Within MACE-MPA-0 (machine-learned potential), NiPtFe6 (space group P4/mmm) is found to have a G_Hill of 63.86 GPa, a Young's modulus E in the Hill approximation of 173.1 GPa, an elastic stiffness coefficient c11 of 319.2 GPa, an elastic stiffness coefficient c12 of 83.55 GPa, an elastic stiffness coefficient c13 of 191.0 GPa and an elastic stiffness coefficient c33 of 225.7 GPa.
Ti3Pt3Ga2B (space group Amm2) was studied in PET-OMat-S (machine-learned potential), where its heat of formation equals -0.56 eV atom⁻¹.
SnGeO2 (space group Cmc2_1) was studied in rev-vdW-DF2, where its electron effective mass equals 0.43 m0.
Within RPBE, Ti3Si3N8 (space group P-6) is found to have a computed band gap of 1.98 eV.
Within GFN1-xTB (tight binding), Bi2SnSe4 (space group Cccm) is found to have a G_Hill of 36.44 GPa, a Young's modulus E in the Hill approximation of 94.86 GPa, a maximum zone-centre vibrational frequency of the computational cell of 198.1 cm⁻¹, a relative energy vs. I-4m2 ordering of 17.76 meV/atom, an isotropic Poisson ratio (VRH) of 0.302 and a longitudinal sound velocity v_l (polycrystalline) of 4.021 km/s.
Sr2GaTaO6 (space group Fm-3m) (+3% biaxial strain in the (110) plane) was studied in HSE06@PBE, where its computed E_g^dir equals 5.555 eV.
Within PBE+D3, AlInGa2Sb4 (space group P3m1) (remark: doubtful) is found to have an elastic stiffness coefficient c44 of 20.89 GPa, an isotropic Poisson ratio (VRH) of 0.298, a H_V (empirical estimate) of 3.309 GPa, a longitudinal sound velocity v_l (polycrystalline) of 3.863 km/s, a S-wave velocity of the polycrystalline material of 2.074 km/s and a Debye temperature from elastic constants of 218.8 K.
MoNb7N8 (space group P2/m) was studied in PBE (remark: doubtful: it includes the strain energy of another functional's geometry), where its heat of formation equals -0.88 eV atom⁻¹.
Within PBE, CuCo2 (space group I4/mcm) is found to have a total magnetic moment per atom of 1.11 μB/atom.
gray tin (elemental tin) was studied in r2SCAN+rVV10 (remark: without LO-TO splitting), where its highest phonon wavenumber at q = 0 (without LO–TO splitting) equals 194 cm⁻¹. Experiment gives Sn (alpha-Sn, diamond structure, Fd-3m) a highest zone-centre phonon of 197 cm⁻¹ (film, Raman spectroscopy).
Within PET-OMat-S (machine-learned potential), RuPtAgAl (space group P4/nmm) is found to have a relative energy vs. F-43m ordering of 16.62 meV/atom.
Within PBE, a 2D sheet of aurous chloride (on the lattice of AuBr) is found to have an electron effective mass of 2.70 m0.
B3AlP2As2 (space group Cm) was studied in PBEsol, where its atomic volume equals 14.6 A^3/atom.
Within HSEsol, a 2D sheet of W3MoSe8 is found to have an E_vac − E_VBM of 5.61 eV.
Within PBE+D3(BJ), Ag3LiCl4 (space group C2/m) (-1.5% biaxial strain in the (001) plane) (remark: doubtful: the differences between the cells may be largely numerical noise or rounding) is found to have a hole eff. mass (directional harmonic avg.) of 0.917 m0.
Within PBE, NiCoRu2Si8 (space group P4mm) is found to have a density of electronic states g(E) within roughly 0.4 eV on either side of the Fermi level of 0.412 states/eV per atom.